We ran GGA-PBEsol on the (010) surface of orthorhombic ZnGeN2 [Pna21] (16.0 Å film) and found that its electron affinity is 4.5 eV.
Experimentally, LiAlSe2 (Pna21) has a band gap of 3.6 eV (powder, optical band gap). We ran HSEsol on LiAlSe₂ [No. 122] and found that its computed smallest direct gap is 3.866 eV.
When a carbon atom occupying a selenium lattice site in 2H-TaSe₂ [No. 194] (1 out of 16) is calculated with r²SCAN (remark: doubtful: the cells may differ in a second way, such as a distortion that only some of them made, so their differences needn't come from the stated change), the density of states within about 0.4 eV of the Fermi level is 0.455 states/eV per atom.
We ran r2SCAN+rVV10 on SnSb2TeSe3 [P1] and found that its density is 6.013 g/cm³, its mean distance to the nearest neighbour is 2.883 Å, its lattice constant a is 7.184 Å, its lattice constant b is 7.188 Å, its lattice constant c is 13.69 Å and its mean distance from Te to its 3 nearest neighbours is 2.986 Å.
We ran HSE on the (100) surface of Sc4SiPS2 [I-4m2] (5.2 Å film) (remark: doubtful: it includes the strain energy of another functional's geometry) and found that its surface energy is 0.8 J/m2.
When Cd₄MnS₄Se(1 0 0) surface [No. 82] (d_slab = 18.3 Å) is calculated with r²SCAN, the net magnetic moment is 0.5 μB/atom.
When a neutral vacancy on the tungsten sublattice in TaW₄ [No. 87] (tantalum-rich, 25 atoms/cell) is calculated with WC (remark: doubtful: it includes the strain energy of another functional's geometry), the formation energy is 4.3 eV.
When Si substituting for Bi in Ca4Bi2O [I4/mmm] (1 in 10) is calculated with HSE, the computed widest gap near the Fermi level is 1.323 eV and the computed gap between filled and empty levels is 0.000 eV.
We ran DD-PBE0 on a platinum atom occupying a palladium lattice site in Cs₂PdS₂ [No. 36] (dopant: Pt, 25%) and found that its computed widest gap near the Fermi level is 2.347 eV and its computed gap between filled and empty levels is 2.347 eV.
When an arsenic atom occupying a tellurium lattice site (site 2 of 4) in Cd₅ZnSe₂Te₄ [No. 156] (1 out of 16) is calculated with r2SCAN0 (remark: doubtful: a missing or small moment may come from starting with too little spin, or none), the computed widest gap near the Fermi level is 1.349 eV, the net spin moment of the cell is 0.000 μB and the largest spin moment on one atom is 0.000 μB.
We ran r²SCAN on a (100) film of CaMgPt₂Al (thickness ≈ 10 Å, In substituted for the outermost Al) (remark: doubtful) and found that its density of states within about 0.2 eV of the Fermi level is 0.383 states/eV per atom.
We ran r²SCAN on SrSbO₂Cl(0 1 0) surface [No. 11] (d_slab = 8.3 Å) and found that its electron affinity is 2.1 eV.